DFT results

With HSE06, we obtain for ordered AuBTe0.25S0.25Se1.5 [P1] (at the lattice parameters of Ag4B4TeSSe6) a calculated smallest direct gap of 1.944 eV.
Calculations on SnS [P4/nmm] with r2SCAN+rVV10 yield a volume of 25 Å³/atom. Experiment gives SnS (Pnma) a volume of 24.31 Å³/atom (diffraction).